Computed values

Q: What does PBEsol give for cinnabar mercury(II) telluride (remark: without LO-TO splitting)?
A: The highest optical phonon frequency at Γ is 165 cm-1.
Measurements on HgTe (zinc blende, F-43m) find a highest zone-centre phonon of 116 cm⁻¹ (film, 1.5 K, resonant Raman scattering).

Q: What does PBEsol give for Mg2PdIn (P4/mmm)?
A: The c-axis Drude plasma frequency is 7.659 eV, the bulk resistivity × MFP, directional mean is 10.15 10⁻¹⁶ Ω m², the in-plane ρλ product is 10.53 10⁻¹⁶ Ω m², the ρλ product along [001] is 9.481 10⁻¹⁶ Ω m², the ν_VRH is 0.353 and the longitudinal wave velocity of the polycrystalline aggregate is 4.178 km/s.

Q: What does r2SCAN give for IrPtSn4 (P4/mmm)?
A: The intrinsic resistivity at 300 K is 10 uOhm cm.

Q: What does MACE-MPA-0 (machine-learned potential) give for Mn4HgSeTe4 (I-4) (remark: not the ground state)?
A: The bulk elastic modulus is 41 GPa.

Task: estimate the HSE06 result for CoNi3 (I4/mmm) (remark: doubtful: the cell isn't fully relaxed).
Answer: net magnetization 1.2 μB/atom
Experimentally, Co0.25Ni0.75 (alloy, fcc, Fm-3m) has a saturation moment per atom of 0.876 μB (298 K).

Task: estimate the optB86b-vdW result for TiSn3S8 (R-3m) (remark: doubtful: it includes the strain energy of another functional's geometry).
Answer: ΔHf -0.7 eV per atom

Q: What does LDA give for SnGe (Cm)?
A: The computed band gap Eg is 0.0 eV.

Task: estimate the PBEsol result for CoAg5 (Cmmm) (remark: not the ground state; doubtful).
Answer: spin polarization near EF -63.12 %